Calculated properties

Sn3Si3C4Ge2 (space group P3m1, no. 156), under 3 GPa pressure; r²SCAN+rVV10; volume: 16.2 Å³ per atom
In5AlP5Bi (space group P3m1); PBEsol; volume: 26.3 Å³ per atom
MoNi4Pd2Zn (space group P-4m2, no. 115); MACE-MPA-0 (machine-learned potential); volume: 12.9 Å³ per atom
TiNi (space group R-3m); r2SCAN; volume: 13.8 Å³ per atom [experiment: TiNi (P21/m): volume = 13.70 Å³/atom (diffraction)]
Pt7Ge (space group Fm-3m); PBEsol; volume: 15.0 Å³ per atom
VNiSi (space group P63/mmc); PBEsol; volume: 11.7 Å³ per atom
NiOF3 (space group C2/m, no. 12), [010] axis strained uniaxially by -1.6%; rVV10; volume: 12.1 Å³ per atom
Al5N3As2 (space group Cm, no. 8); MACE-MPA-0 (machine-learned potential); volume: 14.7 Å³ per atom